MgCdSeS (P3m1), (11-20) surface
functional: r²SCAN
surface energy: 0.42 J/m2

Cs2Pt3Se4 (Fmmm)
functional: HSE06
theoretical bandgap energy: 2.16 eV

CaY2Se3 (P-3m1)
functional: r²SCAN
magnetic moment per atom: 0.00 μ_B/atom

SrNb6O16 (Cm)
functional: HSE06
average volume per atom: 12.9 Å³ per atom

PbSb2Te4 (R-3m), temperature: 600, bands: hse06, doping: 20
functional: r²SCAN's bands fitted to HSE06's (with spin-orbit coupling)
bandgap of the input band structure (HSE06 with spin-orbit coupling, negative if the bands overlap): 0.12 eV

P2-NaCoO2 (P63/mmc)
functional: HSE06
highest zone-centre vibrational wavenumber from HSE06, excluding the LO shift: 684 1/cm
HSE06 integrated intensity of the strongest infrared band: 1385 km/mol per formula unit
total IR intensity per unit volume (HSE06): 46.15 km/mol per Å³
fraction of the total IR intensity in the strongest line (HSE06): 81 %
HSE06 frequency of the most intense IR mode: 558 1/cm
lab value: NaCoO2 (R-3m): highest zone-centre phonon 586 cm⁻¹ (powder, Raman scattering)

anti-PbCl2-type rubidium sulphide, (011) face
functional: r²SCAN+rVV10
surface energy: 0.32 J/m2

MgRhIn4 (I4/mcm)
functional: r²SCAN
average volume per atom: 21.6 Å³ per atom

Ba5Sb3 (P6_3/mcm)
functional: r²SCAN
ΔH_f: -1.26 eV atom⁻¹

La11Ir4In9 (Cmmm)
functional: r²SCAN
theoretical density: 8.25 g cm⁻³
energy above the lowest-energy combination of other phases: -22 meV atom⁻¹
cohesive energy of the solid: 4.64 eV atom⁻¹
N(E_F): 0.67 per eV per atom

Ca3(PO4)2 (R-3m)
functional: r²SCAN
clamped-ion permittivity ε_∞ computed with the r2SCAN functional: 3.03

ZnBe3O4 (I-42m)
functional: Boltzmann equation in r²SCAN
proportion of κ_L due to wave-like phonon tunnelling at 300 K (Boltzmann equation, r2SCAN): 1.00 %
κ_L,max/κ_L,min at 300 K (r2SCAN, BTE): 1.05
lowest directional κ_L at 300 K (r2SCAN, phonon BTE): 39.14 W/m·K
average relative linewidth ⟨Γ/ω⟩ at 300 K from the r2SCAN phonon Boltzmann equation: 0.60 %
r2SCAN direction-averaged lattice thermal conductivity κ_L at 300 K: 39.8 W/m·K